rhombohedral BaO3Ti (uniaxially strained by +1% along [0001]) was studied in DFT (PBE), where its average transverse strain equals -0.080 %.

HfO4Ti [#7] was studied in DFT (PBE), where its calculated smallest valence-to-conduction band gap at the same k-point equals 3.024 eV.

HgMgTe4Zn2 [#115] was studied in DFT (PBE), where its θ_D^el equals 180.4 K.

Zn3S2Se [Imm2] (-3% biaxial strain in the (010) plane) was studied in PBE+D3(BJ), where its calculated smallest valence-to-conduction band gap at the same k-point equals 1.779 eV.

Within DFT (PBEsol), Ba3Mo2O7 [#139] (-3% equibiaxial strain in (110)) is found to have a strain perpendicular to the (110) plane of 2.425 %.

CdZnTe2 [P-4m2] was studied in PET-OMat-S (machine-learned potential), where its cell volume per atom equals 32.8 Å³/atom.

Within DFT (PBE), AlN5Ti4 [#166] (lattice fixed to that of Sc4AlN5) is found to have a DOS near E_F (about ±0.2 eV) of 0.399 states/eV per atom.

Within DFT (PBE), SnPb3S4 [Cmmm] (at 6 GPa) is found to have a calculated energy band gap of 0.00 eV.

CaO6Sn2Sr [#123] was studied in DFT (PBE), where its calculated smallest valence-to-conduction band gap at the same k-point equals 1.272 eV.

Within PBE+D3(BJ), Mg2PBr [R3m] is found to have an electron effective mass m* of 0.19 mₑ.

Within r2SCAN meta-GGA, La3Au3As4 [I-43d] is found to have an electron effective mass m* of 0.20 mₑ.

ZnSn [I-4m2] was studied in DFT (PBEsol), where its cell volume per atom equals 21.6 Å³/atom.

Mo3S8Ta [#187] (-1.5% equibiaxial strain in (0001)) was studied in DFT-LDA, where its DOS near E_F (about ±0.4 eV) equals 0.177 states/eV per atom.

Within PW91, rock-salt ClCs is found to have an electron effective mass m* of 0.41 mₑ.

K2NaAlF6 [Fm-3m] (-1.5% biaxial strain in the (111) plane) was studied in PET-MAD-S 1.6 (machine-learned potential), where its cell volume per atom equals 13.0 Å³/atom. Experimentally, unstrained K2NaAlF6 (Fm-3m) has a volume of 13.36 Å³/atom (diffraction).

GeSi3V4 [#47] was studied in PET-OMAD-S (machine-learned potential), where its cell volume per atom equals 12.9 Å³/atom.

Within r2SCAN meta-GGA, Li8HfO6 [R-3] is found to have a calculated smallest valence-to-conduction band gap at the same k-point of 6.380 eV.

Within DFT (PBEsol), Hf2NbSc [#25] (-2% equibiaxial strain in (001)) is found to have a cell length a of 3.017 Å, a b of 4.830 Å, a unit cell dimension c of 5.590 Å, a crystal density of 10.09 g/cm3, a mean distance to the closest neighbouring atom of 2.950 Å and a shortest Nb–X distance (X in the first shell) of 2.916 Å.

AuCuTi2 [#99] was studied in DFT (PBEsol), where its cell length a equals 3.189 Å, its unit cell dimension c equals 5.926 Å, its crystal density equals 9.814 g/cm3 and its mean distance to the closest neighbouring atom equals 2.656 Å.

CoFe4Ni2Pt [#99] was studied in DFT (PBE), where its net magnetic moment μ equals 1.83 μ_B/atom.

Within DFT (PBEsol), MnCd2Al [Fm-3m] is found to have a frequency of the lowest Γ-point optical mode (negative values denote imaginary frequencies) of 113.0 1/cm.

MgTe2Zn [#8] was studied in PBE0@PBE, where its calculated smallest valence-to-conduction band gap at the same k-point equals 3.109 eV.

Bh-ordered CoPt was studied in DFT (PBE), where its cell volume per atom equals 13.7 Å³/atom. When CoPt (P4/mmm) is measured, the volume is 13.34 Å³/atom (diffraction).

Al3As2Sb [#156] (-0.5% equibiaxial strain in (0001)) was studied in r2SCAN+D3(BJ), where its direction-averaged hole mass m_h (harmonic mean) equals 0.302 mₑ, its strain energy equals 0.639 meV atom⁻¹ and its average in-plane stress (σ_xx + σ_yy)/2 (tensile > 0) equals -0.805 GPa.